Simulation summary

Ge2P2Te, sheet, -1.2% biaxial strain in its plane
functional: r2SCAN+D3(BJ)
workfunction: 5.03 eV

orthorhombic Sc3RuC4 in No. 71, -2% biaxial strain in the (001) plane
functional: PBEsol
unit-cell parameter a: 3.217 Å
length of lattice vector b: 4.375 Å
unit-cell parameter c: 12.41 Å
density: 5.398 g/cc
average nearest-neighbour interatomic distance: 1.857 Å
minimum distance from C to its nearest neighbors: 1.418 Å
measured: Sc3RuC4 (Immm): a = 3.311, b = 4.489, c = 12.385 Å (293 K, diffraction, on the paper's own axes)